DFT results

| crystal | space group | case | expt. | theory | remark | result |
|---|---|---|---|---|---|---|
| tetragonal ZnHg2CdTe4 | No. 115 | +2% biaxial strain parallel to (110) | - | B1WC | - | calculated direct band gap 0.529 eV |
| orthorhombic Hg2Cd2MgTe5 | No. 44 | - | - | DFT (r2SCAN) | - | formation energy per atom -0.51 eV atom⁻¹ |
| monoclinic Ta4CP | No. 12 | - | - | HISS | - | density of states within about 0.2 eV of the Fermi energy 0.320 states/eV per atom |
| tetragonal MgCa4 | No. 87 | - | - | DFT (PBEsol) | - | elastic constant C33 30.12 GPa; elastic constant C44 17.62 GPa; Poisson's ratio (Voigt–Reuss–Hill average) 0.336; speed of sound (longitudinal, polycrystalline) 4.271 km/s; polycrystalline transverse sound velocity 2.124 km/s; Debye temperature from elastic constants 213.4 K |
| tetragonal Na2GeN2 | No. 139 | - | - | DFT (PBEsol) | - | atomic volume 16.2 Å3/atom |
| trigonal GaInBP3 | No. 156 | +1% biaxial strain parallel to (0001) | - | hybrid DFT (HSE06) | - | calculated direct band gap 0.844 eV; ΔE vs. the undeformed cell 2.055 meV atom⁻¹; mean biaxial stress (tension positive) 1.758 GPa |
| Ta4CO | C2/m | - | - | SevenNet-0 (machine-learned potential) | - | minimum optical phonon frequency ω_min at the Γ point (imaginary modes negative) 74.68 cm-1 |
| V3B4 | Immm | +1% uniaxial strain along [100] | - | AM05 | - | density of states within about 0.2 eV of the Fermi energy 0.412 states/eV per atom |
| orthorhombic TlRb2SbO4 | No. 44 | - | - | DFT (r2SCAN) | - | calculated direct band gap 3.242 eV |
| TaPd2 | Immm | +3.6% biaxial strain in the (001) plane | - | DFT (r2SCAN) | doubtful: the average over energy may be far from the value at the Fermi level itself, and can even change the other way | density of states within about 0.2 eV of the Fermi energy 0.599 states/eV per atom |
| hexagonal Pt2B | No. 194 | - | - | SCAN | - | formation energy per atom -0.25 eV atom⁻¹ |
| rhombohedral ordered Ga0.5Al0.5N | No. 160 | +2.4% biaxial strain parallel to (0001) | - | DFT (PBEsol) | - | calculated band-gap energy 2.29 eV |
| La2Au3Cu | Pmm2 | - | - | r²SCAN+D3(BJ) | - | calculated band-gap energy 0.00 eV |
| antifluorite Mg2C | - | (001) biaxial strain, ε∥ = +3%, ε⊥ = 0 | - | DFT (PBEsol) | - | minimum optical phonon frequency ω_min at the Γ point (imaginary modes negative) 333.9 cm-1 |
| orthorhombic In4N3Sb | No. 25 | - | - | DFT (r2SCAN) | - | density of states within about 0.2 eV of the Fermi energy 0.166 states/eV per atom |
| tetragonal ordered AlP0.5As0.5 | No. 122 | - | - | DFT (r2SCAN) | - | calculated direct band gap 1.828 eV |
| InAl3BiAs3 | Pm | - | - | DFT (r2SCAN) | without LO-TO splitting | top zone-centre optical mode 355 cm-1 |
| hexagonal PbTi4Ge | No. 187 | - | - | vdW-DF3-opt2 | doubtful: it includes the strain energy of another functional's geometry | mixing energy relative to Ti2Ge and Ti2Pb in the P63/mmc structure 57.12 meV atom⁻¹ |
| double perovskite LiBa2ReO6 | Fm-3m | - | - | hybrid DFT (HSE06) | - | calculated direct band gap 3.194 eV |
| A15 V3Sn | Pm-3n | +0.5% biaxial strain in the (001) plane | - | MS1 | - | density of states within about 0.2 eV of the Fermi energy 1.393 states/eV per atom; ΔE vs. the undeformed cell 0.705 meV atom⁻¹; mean biaxial stress (tension positive) 1.795 GPa |
| orthorhombic Ga12Ru3Fe | No. 38 | +2.4% biaxial strain parallel to (001) | - | PET-MAD-S 1.6 (machine-learned potential) | without LO-TO splitting | top zone-centre optical mode 321 cm-1 |
| V2WC2 | R3m | - | - | DFT (PBEsol) | - | minimum optical phonon frequency ω_min at the Γ point (imaginary modes negative) 123.7 cm-1; phonon contribution to the basal-plane electrical resistivity at 300 K 31.89 uOhm cm; phonon contribution to the c-axis resistivity at 300 K 22.62 uOhm cm; dimensionless electron–phonon coupling λel-ph 0.767; 300 K electron mean free path 2.861 nm |
| orthorhombic AlWNb | No. 42 | - | - | DFT (PBEsol) | without LO-TO splitting | top zone-centre optical mode 342 cm-1 |
| trigonal TeSbI | No. 156 | - | TeSbI (C2/m): volume = 34.63 Å³/atom (diffraction) | r²SCAN+D3(BJ) | - | atomic volume 36.5 Å3/atom |